DFT results

formula & space group & case & observed & theory & remark & result \\
\hline
orthorhombic Ru$_{3}$ZnAl$_{5}$ & Fdd2 & - & - & r²SCAN & - & magnetization M 0.00 μ_B/atom \\
Ag16PbBe8Ge7O32 & I-4 & - & - & HSE & - & magnetization M 0.00 μ_B/atom \\
monoclinic BaSrSn$_{2}$Se$_{3}$S & P2$_{1}$ & - & - & r²SCAN & - & ρ 4.82 g/cm^3; energy above the convex hull of competing phases 48 meV atom⁻¹; crystal binding energy relative to isolated atoms 4.01 eV atom⁻¹ \\
PbO2 & Pnma & - & PbO2 (P42/mnm): volume 13.87 Å³/atom (diffraction) & r²SCAN & - & volume 14.7 A^3/atom \\
orthorhombic PtZnGa & Pnma & - & - & r2SCAN+rVV10 & - & volume 15.0 A^3/atom \\
orthorhombic CuTa$_{12}$Mo$_{11}$O$_{48}$ & Fmmm & - & - & r2SCAN+U & the magnetic order is undecided & magnetization M 0.00 μ_B/atom \\
monoclinic MgHf$_{18}$N$_{12}$S$_{15}$ & Cm & - & - & r²SCAN & - & ρ 8.72 g/cm^3; energy above the convex hull of competing phases 34 meV atom⁻¹; crystal binding energy relative to isolated atoms 6.61 eV atom⁻¹; N(E$_{F}$) 0.25 per eV per atom \\
cubic Cu$_{3}$AuH & Pm-3m & - & - & r²SCAN & - & ρ 11.85 g/cm^3; energy above the convex hull of competing phases 82 meV atom⁻¹; crystal binding energy relative to isolated atoms 3.44 eV atom⁻¹; N(E$_{F}$) 0.23 per eV per atom \\
monoclinic RbNaIn$_{2}$F$_{6}$ & Pc & - & - & r2SCAN+rVV10 & - & heat of formation -2.76 eV atom⁻¹ \\
rhombohedral ZnNiF$_{6}$ & R-3 & - & - & HSE & - & calculated lowest direct bandgap 3.72 eV \\
triclinic HgIn$_{14}$Ge$_{6}$S$_{28}$ & P1 & - & - & r2SCANh & - & heat of formation -0.57 eV atom⁻¹ \\
SrCu2O2 & I41/amd & neutral Cu vacancy & - & r²SCAN & - & vacancy-induced change in total magnetic moment 0.00 Bohr magnetons \\